Simulation summary

AM05 predicts that siderite (FeCO₃) has a magnetic moment of 0.8 Bohr magnetons per atom.
Measurements on CaWO4 (I41/a) find a volume of 13.03 Å³/atom (diffraction). PET-MAD (a learned potential that was trained on r2SCAN), at its own relaxed structure and not DFT's predicts that CaWO₄ (space group I4₁/a, no. 88) has a cell volume per atom of 13 A^3/atom.
r2SCAN+rVV10 predicts that CeNiC₂ (space group Amm2, no. 38) has a bulk modulus of 146 GPa.
Measurements on V2O3 (R-3c) find a C33 of 316 GPa (high-temperature metallic phase, 298 K) and a C44 of 80 GPa (trigonal, single crystal, 293 K, ultrasonic). r2SCAN0 gives corundum-type V₂O₃ a single-crystal elastic constant C33 of 364 GPa, a single-crystal elastic constant C44 of 106 GPa and a single-crystal elastic constant C66 of 105 GPa.
As measured, Er (P63/mmc) has a shear modulus of 29.6 GPa (hcp), a Young's modulus of 73.4 GPa (hcp), a Poisson's ratio of 0.25 (hcp), a C11 of 86.34 GPa (hexagonal, single crystal, 298 K), a C12 of 29.4 GPa (single crystal) and a C13 of 22.7 GPa (hcp, single crystal, 298 K, adiabatic). vdW-DF3-opt2 predicts that hcp Er has an isotropic shear modulus of 30.0 GPa, a Young's modulus of a randomly oriented polycrystal of 74.1 GPa, a ν_iso of 0.235, a single-crystal elastic constant C11 of 84.0 GPa, a single-crystal elastic constant C12 of 24.7 GPa and a single-crystal elastic constant C13 of 26.7 GPa.
As measured, CdP4 (P21/c) has a band gap of 1.15 eV (monoclinic, polycrystal, thermal gap from electrical measurements, resistivity and Hall constant). G₀W₀@r2SCAN gives CdP₄ (space group P2₁/c, no. 14) (on the r2SCAN structure) a calculated min. direct gap of 1.20 eV.
Experimentally, TiCo (Pm-3m) has a formation enthalpy of -0.428 eV/atom (298 K, direct synthesis calorimetry). vdW-DF-cx predicts that B2 TiCo (space group Pm3̄m, no. 221) has a heat of formation of -0.4 eV/atom.
In experiments on Cs2AgBiBr6 (Fm-3m), the band gap is 1.95 eV (double perovskite, diffuse reflectance). PBE0 gives elpasolite Cs₂AgBiBr₆ a calculated band gap of 2.8 eV.